compound & symmetry & system & theory & result & experimental value \\
\hline
MnRuGe2Si2 & Cmce & - & DFT (PBE) & max. atomic spin moment m$_s$ 1.570 μB & - \\
HfVO4 & Pc & - & DFT (r2SCAN) & max. atomic spin moment m$_s$ 1.016 μB & - \\
Cd$_3$MgCu$_2$O$_6$ & P31m, trigonal & - & hybrid DFT (HSE06) & max. atomic spin moment m$_s$ 0.767 μB & - \\
AuCoPO$_4$ & Cmcm, orthorhombic & - & PBE+U & max. atomic spin moment m$_s$ 2.760 μB & - \\
Rb4YCoO5 & Cmcm & - & PBE+U & max. atomic spin moment m$_s$ 2.970 μB & - \\
B2 GdAu & - & P = 4 GPa & DFT (r2SCAN) & max. atomic spin moment m$_s$ 6.858 μB & - \\
Sr$_{11}$Eu$_3$Sn$_3$As$_{12}$ & R3, rhombohedral & - & PBE+U & max. atomic spin moment m$_s$ 6.740 μB & - \\
Gd$_2$GeAs$_2$ & Ibam, orthorhombic & - & PBE+U & max. atomic spin moment m$_s$ 6.910 μB & - \\
SrNiCd & Pnma & - & DFT (PBE) & max. atomic spin moment m$_s$ 0.000 μB & - \\
NiPt2P2O10 & P21/c & - & PBE+U & max. atomic spin moment m$_s$ 1.780 μB & - \\
spinel CdCr$_2$Se$_4$ & - & - & WC & max. atomic spin moment m$_s$ 3.168 μB & - \\
Lu$_2$CoSi$_4$O$_{12}$ & C2/m, monoclinic & - & PBE+U & max. atomic spin moment m$_s$ 2.760 μB & - \\
Co$_3$ZnF$_8$ & P2/m, monoclinic & +1.5% [010] uniaxial strain & DFT (PBEsol) & max. atomic spin moment m$_s$ 2.629 μB & - \\
LiGdSe$_2$ & R$\bar{3}$m, rhombohedral & - & RPBE+U & max. atomic spin moment m$_s$ 6.857 μB & - \\
beta-Mn$_2$V$_2$O$_7$ & C2/m, monoclinic & biaxial ε$_∥$ = +3%, (100) plane & PBE+U & max. atomic spin moment m$_s$ 4.646 μB; E$_{strain}$ 7.442 meV/atom; mean biaxial stress (tension positive) 3.090 GPa & unstrained Mn2V2O7 (alpha, triclinic, P-1): ordered moment 5.19 μB (single crystal, for Mn, 4 K, single-crystal neutron diffraction refinement) \\
YCrO$_3$ & Pm$\bar{3}$m, cubic & in the YTiO$_3$ lattice & DFT (r2SCAN) & max. atomic spin moment m$_s$ 2.700 μB & unstrained YCrO3 (Pnma): ordered moment 2.96 μB (for Cr, 4.2 K) \\